Crystal  Symmetry  System  experiment  Method  Remark  Computed band gap [eV]
Ta$_2$NbCN$_2$  Pm  -  -  rMS-RPBEl  -  0.00
TiIrRhPt  Pmmm  -  -  SCAN  -  0.00
RbKSSe  P3m1  -  -  DFT-HSE06  -  2.06
Na$_2$Li$_2$Cl$_3$Br  P4/mmm  -  -  DD-RSH-CAM  -  8.51
Fe2Zn2Ge  P-3m1  -  -  DFT-HSE06  -  0.00
CaLaIn$_4$  Imm2  -  -  HISS  -  0.00
titania-II  -  -  TiO2 (Pbcn): band gap = 3.18 eV (powder, nanostructure, valence-loss EELS and UV-VIS diffuse reflectance)  GFN1-xTB (tight binding)  -  2.04
CdLaY  Cmcm  -  -  rev-vdW-DF2  -  0.00
RbIn$_2$TlSe$_4$  P$\bar{6}$m2  (10$\bar{1}$0) plane strained biaxially by -2%  -  DFT-HSE06  -  1.20
magnesium orthogermanate  Cmc2$_1$  external pressure of 5 GPa  Mg2GeO4 (spinel, Fd-3m): optical gap = 5.1 eV (film, spectroscopic ellipsometry)  RS-DDH  -  6.74
LiZrRuAs  F$\bar{4}$3m  constrained to the LiZrRuSb lattice  -  DFT-HSE06  -  0.67
LaCuOSe  P4/nmm  -  band gap = 2.82 eV (tetragonal, direct)  DD-RSH-CAM+SOC  -  3.22
lanthanum indate  P6$_3$/mmc  (0001) plane strained biaxially by +1.2%  -  DFT-HSE06  -  3.64
TiPt2Se4Te2  P-3m1  -1% uniaxial strain along [11-20]  -  DFT-PBEsol  -  0.00
AuGeAs$_2$  C2/m  (010) plane strained biaxially by +0.75%  -  DFT-HSE06  -  0.00
Li$_2$HgBr$_4$  I$\bar{4}$2m  external pressure of 0.5 GPa  -  HISS  -  4.06
In6N3PAs2  P31m  -  -  SG4  -  0.00
antifluorite lithium telluride  -  -  -  vdW-DF-cx  doubtful: the pseudopotential, basis or grid may have caused an error  3.14
Ga$_2$AlP$_2$N  I$\bar{4}$m2  -  -  evGW0@r2SCAN  -  1.68
Fr2BaSrF6  Fm-3m  +2% biaxial strain in the (111) plane, other dimensions held  -  HISS  -  8.30
CaY$_2$SnO  P4/mmm  -  -  DFT-r2SCAN  -  0.00
BaCuYSe$_3$  P2$_1$/m  constrained to the BaCuBiSe$_3$ lattice  -  HSEsol  -  1.48
Ge2BiInTe5  Cm  -  -  B1WC  -  0.79
Hf$_3$ZrC$_2$N$_2$  Pmm2  -  -  DFT-r2SCAN  -  0.00
MgZn2S3  Cmc21  -  -  HISS+SOC  -  4.25
Al$_4$PAs$_3$  R3m  -  -  DFT-PBEsol  -  1.26
Ba$_4$SbAs  P4/mmm  -  -  HSE12  -  0.00
H$_2$BiSbS$_4$  Cm  -  -  rVV10  -  0.66
MgCd$_2$ZnSe$_4$  R3m  -  -  DD-r2SCANH  -  2.35
Nb2CSi  Imm2  -  -  DFT-r2SCAN  -  0.00
MgNiSi  P4/nmm  -  -  M06-SX  -  0.00
TiGeO$_4$  F$\bar{4}$3m  -  -  DFT-PBEsol  -  4.42